[HSE06@PBE] molybdenum diselenide, two-dimensional (2D) nanosheet: E_vac − E_VBM = 5.42 eV
[AM05] strontium hydride bromide (space group #129), neutral H vacancy defect, periodic cell with 24 atoms (remark: doubtful: a missing or small moment may come from starting with too little spin, or none): computed largest E_g near the Fermi energy = 2.970 eV, computed HOMO-LUMO energy gap ΔE_HL = 0.000 eV
[PET-OMat-S (machine-learned potential)] InAlPAs (space group #25): mean atomic volume = 24.8 Å3/atom
[PBEsol] epsilon-Cu₃Sn (space group #59), (100) surface, 6.4-Å-thick slab: surface energy σ = 1.10 J m⁻²
[r2SCAN+D3(BJ)] Bi3SbSeTe5 (space group Cm), sheet, 3 layers: conduction-band effective mass = 0.13 m0
[HSE06@PBE] cadmium zinc sulfide (CdZn₃S₄), (112̄0) slab, thickness ≈ 8 Å, indices referred to the ordered cell, Se substituted for the outermost S: EA = 3.63 eV
[PBEsol] beta-tin Si (space group I41/amd): unit-cell parameter a = 4.764 Å, unit cell dimension c = 2.647 Å
[PBE] zirconia (space group #62), N-for-O substitution (3-fold site), 12.5% N doping: total spin moment m_s of the cell = 1 μ_B, maximum local spin moment = 0.661 μ_B
[optB88-vdW] ruthenium niobium oxide (RuNbO₄) (space group #65), (100) surface, 13.0-Å-thick slab: computed bandgap = 0.00 eV
[PBE] CsAuBr₃ perovskite (space group #139), neutral Cs vacancy defect, 30-atom cell, chemical potentials of the pure elements: ΔE_f = 4.54 eV
[PBEsol] RhSn (space group P213), (001) surface, 10.3 Å film: mean NN distance = 2.645 Å, film thickness (nucleus to nucleus) = 8.650 Å, minimum interatomic distance = 2.606 Å
[MS2] cadmium selenide, (110) slab, ~13 Å thick: E_vac − E_VBM = 5.90 eV
[HSE06] magnesium zinc oxide (MgZnO₂) (space group #12), (010) surface, 4.5-Å-thick slab (remark: doubtful: the step to a band edge, which was taken from another method's bands, may not hold here): computed direct band gap = 1.682 eV; vs experiment: MgZnO2 (alloy, P63mc): band gap 4.5 eV (film)
[PET-MAD-S 1.6 (machine-learned potential)] In2PAs (space group R3m), Cd substituting for In (next to 3 As and 1 P), under +3% of biaxial strain in the (0001) plane ({111} on the underlying cubic axes), 1 in 14: substitutional energy = 0.82 eV
[HSE06@PBE] InGaSSe (space group R3m), sheet, 2 layers: computed bandgap = 1.97 eV
[r²SCAN] Li2TaNbO6 (space group R-3), (11-20) surface, 7.7 Å film: EA = 3.99 eV